Benchmark for Ce6Mg23Ge (Fm-3m)

### Volume
| source | value | notes |
|---|---|---|
| r²SCAN | 25.84 Å³/atom | calculated |
| lab | 25.92 Å³/atom | 298 K, diffraction |